First-principles data

paraelectric LiNbO₃, -1% biaxial strain parallel to (0001)
functional: MS2
calculated Eg (direct): 2.736 eV
lab value: unstrained LiNbO3 (R3c): smallest direct gap = 4.3 eV (single crystal, 298 K, direct transition)

HfSiO₄ (P6̄m2, No. 187), +2% biaxial (101̄0) strain at constant perpendicular cell length
functional: DFT (r2SCAN)
static relative permittivity: 4
lab value: unstrained HfSiO4 (I41/amd): static permittivity = 9.71 (powder, LCR meter at 1 MHz)

K₃Co₂Cl₇ (I4/mmm, No. 139)
functional: DFT (PBE)
density: 2.667 g/cm^3
mean nearest-neighbor separation: 2.641 Å
a-axis lattice constant: 4.854 Å
lattice parameter c: 25.55 Å
mean distance d_avg of the 6 nearest atoms from the Co site: 2.446 Å

CsI (Fm3̄m, No. 225), -3% biaxial strain parallel to (001)
functional: PBE+D3(BJ)+SOC
remark: without LO-TO splitting
highest optical phonon frequency at Γ: 80 cm^-1
lab value: unstrained CsI (Pm-3m): highest zone-centre phonon = 63.7 cm⁻¹ (give or take 1.7)

In₃Ge (Fm3̄m, No. 225)
functional: DFT (PBEsol)
ΔEf: 0.1 eV atom⁻¹

Mn₃Pt (Pm3̄m, No. 221)
functional: PET-OMat-S (machine-learned potential)
remark: not the ground state
shear modulus (VRH average): 86.16 GPa
Young's modulus (Voigt–Reuss–Hill average): 227.1 GPa
C11: 281.7 GPa
C12: 170.4 GPa
C44: 115.5 GPa
νH: 0.318

ScGaO3 (Cm)
functional: HSE03
calculated band gap: 4.4 eV

WS₂ (P6₃/mmc, No. 194)
functional: LDA+SOC
lowest zone-center optical phonon frequency (negative if imaginary): 28.12 cm^-1

YSnSbS₄, 2D sheet
functional: HSEsol
remark: doubtful
conduction band minimum below the vacuum level: 4.7 eV

MgCa₂TeO₆ (Fm3̄m, No. 225)
functional: DFT (PBEsol)
remark: doubtful
directionally averaged hole effective mass (harmonic mean): 1.043 mₑ

PbFe2ZrO6 (R3)
functional: PET-OMat-S (machine-learned potential)
remark: without LO-TO splitting
highest optical phonon frequency at Γ: 621 cm^-1

2H-WTe₂ (P6₃/mmc, No. 194)
functional: PET-MAD-S 1.6 (machine-learned potential)
remark: doubtful: it includes the strain energy of another functional's geometry
ΔEf: -0.1 eV atom⁻¹
lab value: WTe2 (Pmn21): formation enthalpy = -38 kJ/mol (single crystal, 298.15 K, fluorine combustion calorimetry)

ScGaAlN₃ (P3m1, No. 156)
functional: PET-OMAD-S (machine-learned potential)
atomic volume: 10 Å³ per atom

Co₃CdN (Pm3̄m, No. 221)
functional: DFT (PBEsol)
net magnetic moment μ: 0.6 μB/atom

MoMn₆Co (P6̄m2, No. 187)
functional: MACE-MPA-0 (machine-learned potential)
C44: 34.16 GPa
νH: 0.357
speed of sound (longitudinal, polycrystalline): 4.859 km/s
transverse acoustic velocity vT in polycrystalline form: 2.289 km/s
elastic Debye temperature θD: 339.6 K

Fe₂Co₂Ni (R3m, No. 160), +1.5% axial strain along [112̄0] at fixed cross-section
functional: DFT (LDA)
density of electronic states g(E) within roughly 0.2 eV on either side of the Fermi level: 1.205 states/eV per atom
spin polarisation near the Fermi level: -31.43 %
largest atomic spin magnetic moment: 2.390 μB

PtNi₃Al₄ (P4/mmm, No. 123), +1.6% biaxial strain parallel to (001)
functional: DFT (PBE)
out-of-plane strain ε⊥ for the (001) orientation: -2.603 %

NaGdSSe (R3m, No. 160), +1.5% biaxial strain parallel to (0001)
functional: DFT (PBEsol)
out-of-plane strain ε⊥ for the (0001) orientation: -1.206 %

δ-FeSe
functional: MS2
density of electronic states g(E) within roughly 0.2 eV on either side of the Fermi level: 0.993 states/eV per atom
spin polarisation near the Fermi level: -37.78 %
largest atomic spin magnetic moment: 2.306 μB

SrAl₂HfO₆ (P4/mmm, No. 123), under an applied pressure of 6 GPa
functional: HSE06@PBE
calculated band gap: 3.9 eV

NbW₂Si₆ (C222, No. 21), +3% axial strain along [100] at fixed cross-section
functional: PW91
density of electronic states g(E) within roughly 0.2 eV on either side of the Fermi level: 0.257 states/eV per atom

h-ZrRuAs
functional: revPBE
density of electronic states g(E) within roughly 0.2 eV on either side of the Fermi level: 0.641 states/eV per atom

TaW₂MoSe₈ (P6̄m2, No. 187)
functional: GFN1-xTB (tight binding)
density of electronic states g(E) within roughly 0.4 eV on either side of the Fermi level: 0.278 states/eV per atom

HgO (P3₂21, No. 154), +1.5% axial strain along [11̄00] at fixed cross-section
functional: r2SCAN+D3(BJ)-ATM
lowest zone-center optical phonon frequency (negative if imaginary): 38.37 cm^-1
one-third of the trace of the high-frequency dielectric tensor: 5.393
long-wavelength index of refraction (isotropic average): 2.322
lab value: unstrained HgO (montroydite, Pnma): refractive index = 2.5 (at 589 nm)